Computed values

Q: What does HSE03 give for U2N2Se (P-3m1)?
A: The largest single-site spin moment (m_max) is 1.972 μ_B.
In the lab, it shows an ordered moment of 2.3 μB (for U, 4 K, neutron diffraction).

Q: What does rev-vdW-DF2 give for W2MoVTe8 (P3m1) (-0.75% biaxial strain in the (0001) plane)?
A: The largest single-site spin moment (m_max) is 0.748 μ_B, the E_strain is 1.362 meV atom⁻¹ and the mean in-plane normal stress in the tension-positive convention is -1.101 GPa.

Q: What does HSE06 give for the lithium ruthenium oxide LiRuO3 (P21/c) (remark: doubtful)?
A: The largest single-site spin moment (m_max) is 0.608 μ_B.

Task: estimate the LDA+U+SOC result for KVSe2O8 (C2/m) (on the lattice of KVS2O8).
Answer: largest single-site spin moment (m_max) 1.825 μ_B and magnitude of the largest atomic orbital magnetic moment 0.051 μ_B

Task: estimate the HSE06 result for NiMoO4 (Cmcm) (spins parallel).
Answer: largest single-site spin moment (m_max) 1.711 μ_B
As measured, NiMoO4 (C2/m) has an ordered moment of 1.45 μB (for Ni, 1.5 K, neutron powder diffraction).

Q: What does OFR2 give for the cesium chromium selenide CsCr5Se8 (C2/m) (at 0.5 GPa)?
A: The largest single-site spin moment (m_max) is 3.074 μ_B.

Q: What does HSEsol give for the strontium chromium oxide SrCr7O12 (Im-3)?
A: The largest single-site spin moment (m_max) is 2.910 μ_B.

Task: estimate the HSE06 result for GdVO4 (I41/amd) (+1% uniaxial strain along [110]).
Answer: largest single-site spin moment (m_max) 6.844 μ_B